Computed values

compound  symmetry  method  remark  speed of sound (longitudinal, polycrystalline) [km/s]  vt (polycrystal) [km/s]  elastic Debye temperature θD [K]  measured
cubic BAs  No. 216  PBE  -  7.652  4.950  671.5  Debye temperature 800 K (zincblende)
cubic GaSb  -  PBE+D3(BJ)  doubtful  3.320  1.216  133.5  longitudinal speed of sound 4.3 km/s, transverse speed of sound 2.52 km/s, Debye temperature 269 K (zincblende, calorimetric, low-temperature limit)
zinc-blende CdSe  -  Stillinger-Weber (force field)  -  4.072  2.333  255.1  CdSe (P63mc): longitudinal speed of sound 3.68 km/s (polycrystal, 295 K, ultrasonic pulse-echo), transverse speed of sound 1.54 km/s (single crystal, 300 K, piezoelectrically active shear mode), Debye temperature 181 K
Nb₂WVO₈  No. 35  PBEsol  not the ground state  7.641  3.990  596.6  -
ZnO  F-43m  vdW-DF  -  6.264  3.065  437.5  ZnO (P63mc): transverse speed of sound 2.72 km/s; ZnO (hexagonal, point group 6mm, P63mc): longitudinal speed of sound 6400 m/s (single crystal, extensional mode); ZnO (wurtzite, P63mc): Debye temperature 416 K (calorimetric, low-temperature limit)
In₂ScGaO₆  No. 146  PBEsol  -  6.644  3.446  507.6  -
In₂Ga₄P₂Sb₃As  No. 1  PET-OMAD-S (machine-learned potential)  -  4.195  2.329  259.9  -
zinc-blende SiSn  -  rev-vdW-DF2  -  4.873  2.909  315.1  -
zinc-blende AlP  F-43m  GFN1-xTB (tight binding)  -  7.226  4.044  482.0  Debye temperature 687 K (300 K)
cubic perovskite CsPbF₃  -  PBEsol  -  3.507  1.780  212.2  -
Al  No. 225  MACE-MPA-0 (machine-learned potential)  -  6.599  3.183  418.7  longitudinal speed of sound 6.42 km/s (298 K), transverse speed of sound 3040 m/s (298 K, rolled), Debye temperature 428 K (fcc)
Li₈SeS₃  No. 221  PBE  -  6.362  3.953  513.1  -
CsCl-type CsBr  -  PBE  -  2.284  1.297  122.6  longitudinal speed of sound 2.478 km/s (CsCl type, single crystal, 298 K, Hill average of single-crystal constants, ultrasonic pulse), transverse speed of sound 1.393 km/s (CsCl structure, polycrystal, derived from elastic constants and density, VRH average), Debye temperature 136.8 K (CsCl structure, 293 K, from elastic constants, Hill average of single-crystal constants)
AlGa₄AsSb₄  No. 8  PET-OMAD-S (machine-learned potential)  -  4.131  2.357  258.7  -
SiGe₅N₈  No. 82  r2SCAN  -  8.335  4.681  698.1  -
InGa3Sb4  P-43m  PET-MAD-S 1.6 (machine-learned potential)  -  3.802  2.156  228.6  -